First-principles data

At the PBE0-1/3 level, magnesium lead tin sulfide (MgPb$_3$SnS$_5$) (R3m, No. 160) (-3.6% uniaxial strain along [0001]) shows a theoretical direct gap E$_g$,dir of 1.490 eV, a strain energy of 6.749 meV/atom and an axial stress under uniaxial loading (tensile positive) of -2.386 GPa.

At the hybrid DFT (HSE06) level, B4NAs2Bi (I-4) shows a theoretical direct gap E$_g$,dir of 1.156 eV and a reciprocal of the direction-averaged inverse hole effective mass of 0.307 m0.

According to SCAN, delafossite silver aluminum oxide (R-3m, No. 166) (+0.75% biaxial strain in the (10-10) plane) has a theoretical direct gap E$_g$,dir of 3.239 eV.

According to hybrid DFT (HSE06), Ba2GaBiO6 (Fm-3m) has a theoretical direct gap E$_g$,dir of 0.578 eV.

According to evGW0@r2SCAN, Li$_2$ScTlS$_2$Se$_2$ (P1, No. 1) (-2.25% uniaxial strain along [010], other dimensions held) has a theoretical direct gap E$_g$,dir of 3.545 eV.

According to DD-r2SCANH, CuAu-ordered GaAlAs2 (P-4m2) (-2.25% biaxial strain in the (100) plane) has a theoretical direct gap E$_g$,dir of 1.760 eV.

According to HSEsol, K2NaSb (F-43m) has a theoretical direct gap E$_g$,dir of 1.211 eV.

At the hybrid DFT (HSE06) level, sodium telluride (NaTe) (C2/m, No. 12) shows a theoretical direct gap E$_g$,dir of 1.348 eV.

Experiment gives MgSe (zincblende, F-43m) at ambient pressure a band gap of 4.0 eV. At the PBE0 level, B1 magnesium selenide (at 4.5 GPa) shows a theoretical direct gap E$_g$,dir of 4.684 eV.

As measured, CuCNS (rhombohedral beta-CuCNS, R3m) has a smallest direct gap of 3.84 eV (film, UV-vis absorption). At the PBEsol0 level, 3R β-CuCNS (-1% uniaxial strain along [11-20]) shows a theoretical direct gap E$_g$,dir of 4.377 eV.

According to PBEsol+D3(BJ), alpha-Bi$_2$SeO$_5$ has a theoretical direct gap E$_g$,dir of 2.954 eV.

At the HSEsol level, InGa4AlSb6 (P3m1) (-4.5% uniaxial strain along [11-20], other dimensions held) shows a theoretical direct gap E$_g$,dir of 0.361 eV.